Simulation summary

orthorhombic Hf3Co2RuB3 (space group Amm2, #38) was studied in PBEsol, where its mixing energy relative to HfRuB and HfCoB in the P-62m structure equals 9.309 meV atom⁻¹. monoclinic Sn2SH2 (space group C2/m, #12) was studied in rev-vdW-DF2, where its length of lattice vector a equals 9.087 Å, its cell length b equals 7.503 Å and its c equals 5.548 Å. The (110) facet of cubic Li3Cd (space group Fm-3m, #225) (d_slab = 11.6 Å) was studied in LDA, where its calculated bandgap energy equals 0.0 eV. The (111) facet of Cu3Au-type VPt3 (d_slab = 6.8 Å) was studied in PBE, where its vacuum work function equals 5.2 eV. The (001) facet of tetragonal scheelite BiVO4 (d_slab = 5.8 Å) was studied in LDA+U, where its surface energy γ equals 0.7 J/m^2. Within LDA, the (10-10) facet of NiAs-type CrSb (d_slab = 13.7 Å) is found to have a D(E) averaged from about 0.2 eV below to about 0.2 eV above E_F of 0.509 states/eV per atom, a spin polarization near E_F of 42.21 % and a maximum site-projected spin moment of 3.374 Bohr magnetons. Within WC, cubic Cs2CaHgF6 (space group Fm-3m, #225) is found to have a directional harmonic mean hole mass ⟨1/m_h*⟩⁻¹ of 1.630 m_e, an isotropic shear modulus μ (Hill approximation) of 20.79 GPa and a Young's modulus (Voigt–Reuss–Hill average) of 55.39 GPa. A neutral Te monovacancy (V_Te) (next to 1 Bi and 2 Sc) in a sheet of BiScSeTe2 (20-atom supercell) was studied in HSE06 (remark: doubtful), where its ionization energy equals 5.1 eV. Within HSE06@PBE, rhombohedral InAlO3 (space group R3c, #161) is found to have a calculated lowest direct bandgap of 4.084 eV. monoclinic ordered Si0.5Ge0.5O2 (space group P21, #4) was studied in PBEsol, where its formation enthalpy equals -2.2 eV/atom. The (11-20) surface of GaSe (space group P63/mmc) (3.8 Å film) was studied in AM05, where its vacuum work function equals 4.3 eV. In experiments on GaSe (P-6m2), the work function is 5.2 eV (ultraviolet photoemission in ultrahigh vacuum). A neutral Al monovacancy (V_Al) in orthorhombic AlTaO4 (space group Pbcn, #60) (48-atom simulation cell, with respect to the elemental phases) was studied in PBEsol, where its formation enthalpy equals 12.2 eV.